DFT results

Crystal & Symmetry & Case & Theory & Volume [Å^3/atom] & experimental value \\
\hline
CaPtAl & P4/nmm & - & r2SCAN+SOC & 20.9 & CaPtAl (Pnma): volume 19.82 Å³/atom (293 K, diffraction) \\
L12 AuCu3 & Pm-3m & - & HSE06 & 13.4 & volume 13.08 Å³/atom (diffraction) \\
AlNbO$_4$ & P2/c & - & LDA & 9.9 & - \\
Ca2PtH4 & I4/mmm & - & r2SCAN & 12.2 & - \\
CB$_4$Cl$_6$O & R3m & at 1.5 GPa & PET-OMat-S+D3(BJ) (machine-learned potential) & 19.3 & CB4Cl6O (R3m) at ambient pressure: volume 22.69 Å³/atom (292 K, diffraction) \\
ZrSn3S7Se & P3m1 & - & vdW-DF3-opt1 & 22.9 & - \\
Nb$_3$Mo$_2$ & I4/mmm & - & r2SCAN+D3(BJ) & 16.7 & - \\
Ti$_4$Zn & I4/mmm & +1.2% (100) biaxial strain & HSE06 & 16.9 & - \\
Pb2Sn2TeSSe2 & No. 6 & - & PBEsol & 28.2 & - \\
Ta$_2$O$_5$ & Pbam & - & LDA & 16.6 & Ta2O5 (Pmmm): volume 12.73 Å³/atom (diffraction) \\
Ga$_2$AlAsSb$_2$ & P3m1 & - & optB88-vdW & 27.9 & - \\
In$_3$P$_2$ & P-3m1 & - & HSE06 & 24.6 & - \\